Q: What does rev-vdW-DF2 give for ordered Hg0.5Zn0.5Te (#160) (under biaxial strain of +3% in the (0001) plane) (remark: without LO-TO splitting)?
A: The highest-frequency Γ mode without LO–TO splitting is 172 cm-1.

Task: estimate the PET-MAD-S 1.6 (machine-learned potential) result for half-Heusler zirconium nickel stannide (under biaxial strain of +2% in the (001) plane) (remark: without LO-TO splitting).
Answer: highest-frequency Γ mode without LO–TO splitting 213 cm-1

Task: estimate the SevenNet-0 (machine-learned potential) result for Pb2TiBiO6 (#225) (remark: without LO-TO splitting).
Answer: highest-frequency Γ mode without LO–TO splitting 707 cm-1

Q: What does BLYP give for a sheet of WAsBr (remark: without LO-TO splitting)?
A: The highest-frequency Γ mode without LO–TO splitting is 248 cm-1.

Q: What does rev-vdW-DF2 give for CdZnS2 (P-3m1) (remark: without LO-TO splitting)?
A: The highest-frequency Γ mode without LO–TO splitting is 307 cm-1.

Q: What does DFT (LDA) give for alpha-GeSe (Pnma) (+2% biaxial strain in the (100) plane) (remark: without LO-TO splitting)?
A: The highest-frequency Γ mode without LO–TO splitting is 222 cm-1.
In the lab, unstrained GeSe (gamma, hexagonal layered, P63mc) shows a highest zone-centre phonon of 269 cm⁻¹ (Raman spectroscopy).

Task: estimate the MACE-MPA-0 (machine-learned potential) result for Al5Co2MnNi2 (#123) (remark: without LO-TO splitting).
Answer: highest-frequency Γ mode without LO–TO splitting 347 cm-1

Q: What does PW91 give for Hg3S2Se (#156) (remark: without LO-TO splitting)?
A: The highest-frequency Γ mode without LO–TO splitting is 254 cm-1.

Task: estimate the PBE+D3(BJ) result for GeSiO4 (Cmmm) (remark: without LO-TO splitting).
Answer: highest-frequency Γ mode without LO–TO splitting 859 cm-1

Task: estimate the PET-MAD-S 1.6 (machine-learned potential) result for Ga2NP (#156) (-1.2% [0001] uniaxial strain) (remark: without LO-TO splitting).
Answer: highest-frequency Γ mode without LO–TO splitting 587 cm-1

Task: estimate the MACE-MPA-0 (machine-learned potential) result for Mg2CoZnO4 (#99) (remark: not the ground state; without LO-TO splitting).
Answer: highest-frequency Γ mode without LO–TO splitting 494 cm-1

Q: What does MACE-MPA-0+D3(BJ) (machine-learned potential) give for Al2NP (#160) (shear strain of +1.12% between the [0001] and [1-100] directions) (remark: without LO-TO splitting)?
A: The highest-frequency Γ mode without LO–TO splitting is 654 cm-1.